Computed values

## Al5P2As3 (R3m)
GGA-PBE results
volume: 22.4 Å³ per atom

## LiBiS2 (R-3m)
r²SCAN results
volume: 21.5 Å³ per atom

## RuSi2 (Fm-3m)
r²SCAN results
volume: 14.9 Å³ per atom

## Ga4Al2P5N (C2)
GGA-PBEsol results
volume: 18.3 Å³ per atom

## Hg3S2Se (Cm)
Stillinger-Weber (force field) results
volume: 26.1 Å³ per atom

## CdZnO2 (R3m)
MACE-MPA-0 (machine-learned potential) results
volume: 14.6 Å³ per atom

## MgCoTi2O6 (R3)
rigid-ion Morse (force field) results
volume: 10.6 Å³ per atom

## Al2In2GaAs5 (Pm)
GGA-PBEsol results
volume: 24.8 Å³ per atom

## Ga3PAs2 (Imm2)
r²SCAN results
volume: 22.1 Å³ per atom

## skippenite (Bi2Se2Te) (R-3m)
PBE+D3(BJ) results
volume: 29.8 Å³ per atom
observed: volume 29.43 Å³/atom (diffraction)

## EuSrO2 (P4/mmm)
PET-OMat-S (machine-learned potential) results
volume: 17.1 Å³ per atom

## TiWC2 (R-3m)
LDA results
volume: 9.8 Å³ per atom

## Sb2Se2Te (R-3m)
r2SCAN+D4 results
volume: 29.0 Å³ per atom
observed: Sb2Se2Te (R3m): volume 28.79 Å³/atom (diffraction)

## Pt3In2 (P6_3/mmc)
PET-OMat-S (machine-learned potential) results
volume: 19.4 Å³ per atom

## Al2TaNbO8 (P2)
GGA-PBEsol results
volume: 10.0 Å³ per atom

## Ag2S (Cmcm)
GGA-PBEsol results
volume: 19.4 Å³ per atom
observed: Ag2S (P21/c): volume 18.93 Å³/atom (diffraction)

## MnFeNi4Pt2 (P-4m2)
PET-OMat-S (machine-learned potential) results
volume: 12.5 Å³ per atom

## La3ScO6 (R3)
SevenNet-0 (machine-learned potential) results
volume: 16.1 Å³ per atom

## fergusonite YNbO4 (C2/c)
GGA-PBEsol results
volume: 12.2 Å³ per atom
observed: volume 12.22 Å³/atom (diffraction)

## CuAl4 (Immm)
GGA-PBEsol results
volume: 15.1 Å³ per atom

## Pb4S3Se (R-3m)
GGA-PBEsol results
volume: 26.3 Å³ per atom

## Zn3S2Se (R3)
GGA-PBEsol results
volume: 20.2 Å³ per atom

## CsRbH2 (P4/mmm)
SevenNet-0+D3(BJ) (machine-learned potential) results
volume: 29.3 Å³ per atom

## TaNbN2 (P-6m2)
PET-OMAD-S (machine-learned potential) results
volume: 10.7 Å³ per atom